Ba2LaO3, thin (001)-oriented layer, approximately 12 Å thick, indexed in the ordered unit cell, with Ca on the outermost Ba sites by TM -> workfunction 2.8 eV
monoclinic HfCl2Br2 (P2/c), tellurium substitutional on bromine (Te_{Br}), 1 of 12 replaced by GGA-PBEsol -> total spin magnetic moment of the cell 1 μ_B, largest single-site spin moment (m_max) 0.865 μ_B
CuGaS2 (Fdd2) by r²SCAN -> mean atomic volume 19 A^3/atom; vs experiment: CuGaS2 (I-42d): volume = 18.75 Å³/atom (diffraction)
rhombohedral CuGePSe (R3m), neutral selenium on the copper site (Se_{Cu}), relative to the pure elements, supercell of 28 atoms by N12 (remark: doubtful: it includes the strain energy of another functional's geometry) -> energy of formation 2.3 eV
Co2NiCu2 (I4mm) by GGA-PBEsol -> lattice constant a 2.448 Å, lattice parameter c 17.99 Å, crystallographic density D_x 9.351 g/cm³, mean nearest-neighbour (NN) spacing 2.433 Å, separation of the closest pair of atoms 2.409 Å
rhombohedral Sr2RuGa (R3m), aluminum substitutional on gallium (Al_{Ga}), 14.3% Al-doped by HSE -> average DOS within approximately ±0.4 eV of the Fermi level 0.569 states/eV per atom
hexagonal Y2PdAs2(10-10) surface (P6_3mc), t_film = 11.0 Å by r²SCAN -> mean nearest-neighbour (NN) spacing 2.704 Å, slab thickness between the outermost nuclei 9.570 Å, separation of the closest pair of atoms 2.348 Å
Ba3Al2GeSi, thin (100)-oriented layer, approximately 11 Å thick, indexed in the ordered unit cell, with Zn on the outermost Al sites by vdW-DF2 (remark: doubtful) -> workfunction 2.0 eV
trigonal Mg2VI6 (P-31m), 2D sheet, 2-layer by HSE06+D3 -> cleavage energy 0.1 J m⁻²
4Hb-tantalum disulfide, arsenic substitutional on sulfur (As_{S}) (site 1 of 2), 1 of 24 replaced by r²SCAN+D3(BJ) -> average DOS within approximately ±0.4 eV of the Fermi level 0.492 states/eV per atom
BaPdAs (P-6m2), (11-20) surface, 8.6 Å film by PBEsol+SOC -> E_surf 0.9 J m⁻²
hexagonal Nb2WCN2 (P-6m2), fluorine substitutional on nitrogen (F_{N}), 1 of 8 replaced by r²SCAN -> lattice constant a 2.947 Å, lattice parameter c 8.804 Å, mean dopant-site bond length (CN = 6) 2.340 Å, volumetric strain based on volume per atom 1.917 %
trigonal In4PAsSb2(11-20) surface (P3m1), t_film = 4.4 Å by HSE (remark: doubtful: it includes the strain energy of another functional's geometry) -> E_surf 0.3 J m⁻²
tetragonal ordered Ga0.8Al0.2Sb (I-4m2) by GGA-PBEsol -> calculated largest gap near E_F 0.223 eV, calculated ε(lowest unoccupied) − ε(highest occupied) 0.223 eV; vs experiment: Ga0.8Al0.2Sb (alloy, F-43m): band gap = 0.94 eV (300 K, cast ingot, p-type 8.6e17 to 2.8e18 cm-3, optical)
orthorhombic titanium monosilicide (Cmcm), neutral vacancy on the silicon sublattice (V_{Si}), titanium-rich, 24 atoms/cell by HSE (remark: doubtful: it includes the strain energy of another functional's geometry) -> energy of formation 1.3 eV
Cu4Al (P213) by r²SCAN -> lattice constant a 6.247 Å